compound, symmetry, case, measured, theory, remark, result
Sn₂ZnNa₂S₆, "Fdd2, no. 43", -, -, DFT-PBEsol, -, ΔHf -0.7 eV per atom
Cs3As, P63cm, -, "a = 10.783, c = 11.147 Å (293 K, diffraction)", vdW-DF3-opt2, -, a 10.660 Å; unit-cell edge length c 11.110 Å
AlBr₃, "P2₁/c, no. 14", -, -, DFT-PBEsol, it relaxed far from the starting structure, a 7.269 Å; b lattice parameter 10.250 Å; unit-cell edge length c 8.460 Å; unit-cell angle β 94.04 °
AuSrSi₃, "I4mm, no. 107", -, "Debye temperature 410 K (polycrystal, calorimetric, low-temperature specific heat)", DFT-HSE06, -, Debye temperature 336 K
CrOCl, "Pmmn, no. 59", -, -, DFT-HSE06, -, average volume per atom 18 A^3/atom
hexagonal TaSi₂, -, -, volume 14.47 Å³/atom (diffraction), B3LYP, -, average volume per atom 15 A^3/atom
GdRh, Pm-3m, -, "formation enthalpy -140 kJ/mol (give or take 0.022, by direct synthesis calorimetry)", revPBE+D3, -, ΔHf -0.8 eV per atom
AlLiO₂, "P4₁2₁2, no. 92", -, "formation enthalpy -1188 kJ/mol (298.15 K, isoperibol solution calorimetry)", vdW-DF2, -, ΔHf -3.1 eV per atom
AlB2-type MgB₂, "P6/mmm, no. 191", -, -, revPBE, "the same as without the splitting, since it is a metal in revPBE", NAC-corrected ω_max at Γ 679 1/cm
chromite (Cr₂FeO₄), -, -, formation enthalpy -1461.5 kJ/mol (298 K), BEEF-vdW, -, ΔHf -1.8 eV per atom
monoclinic ZrO₂, "P2₁/c, no. 14", -, volume 11.72 Å³/atom (diffraction), vdW-DF-cx, -, average volume per atom 12 A^3/atom
antifluorite Li₂S, "Fm3̄m, no. 225", -, "a = 5.71 Å (fluorite, X-ray diffraction)", HSEsol, -, a 5.641 Å
UB4, P4/mbm, -, -, DFT-HSE06, -, magnetic moment per atom 0.5 Bohr magnetons per atom
Ni₃TeO₆, "R3, no. 146", -, -, vdW-DF2, -, longitudinal sound velocity 6.25 km/s; S-wave velocity VS 3.32 km/s; Debye temperature 490 K
B1 RbF, -, -, "shear modulus 12.7 GPa, Young's modulus 33.35 GPa (NaCl structure, polycrystal, 298 K, Voigt-Reuss-Hill average of single-crystal constants, from single-crystal elastic constants), Poisson's ratio 0.299 (rock salt, 295 K, Hill average of single-crystal constants, ultrasonic pulse), C11 57 GPa (rock salt, single crystal), C12 12.5 GPa (rock salt, single crystal)", BEEF-vdW, -, G_iso 12.1 GPa; aggregate Young's modulus 30.6 GPa; Poisson's ratio of a randomly oriented polycrystal 0.264; elastic modulus C11 43.5 GPa; elastic modulus C12 10.6 GPa; elastic modulus C13 10.6 GPa
hexagonal FeGe, -, -, "ordered moment 1.7 μB (hexagonal, for Fe, neutron diffraction)", RPBE, -, Fe spin moment 1.61 μ_B
CrNaSi₂O₆, "C2/c, no. 15", -, ordered moment 2.3 μB (for Cr), PBE+D3, -, Cr spin moment 2.34 μ_B
orthorhombic SiP, "Cmc2₁, no. 36", after r2SCAN+rVV10 structural relaxation, band gap 1.71 eV, mBJ, -, computed minimum vertical gap between the valence and conduction bands 1.80 eV
cubic SrF2, Fm-3m, -, formation enthalpy -1215 kJ/mol (298 K), PBE0, -, ΔHf -4.1 eV per atom
YbAgGe, P-62m, -, "ordered moment 1.62 μB (for Yb, neutron diffraction)", DFT-HSE06, -, Yb spin moment 0.00 μ_B
MnP-type PdGe, "Pnma, no. 62", -, -, vdW-DF3-opt2, -, ΔHf -0.5 eV per atom
OsSb2, Pnnm, on the r2SCAN structure, "optical gap 0.21 eV (at 298 K, by diffuse reflectance)", r²SCANh, -, computed Eg 0.9 eV
beta-Ga2O3, C2/m, -, electronic permittivity 3.7 (from n squared), revPBE+D3, -, electronic part of the relative permittivity (εel) 4.15
triclinic RuP₄, -, -, -, LAK, -, ΔHf -0.5 eV per atom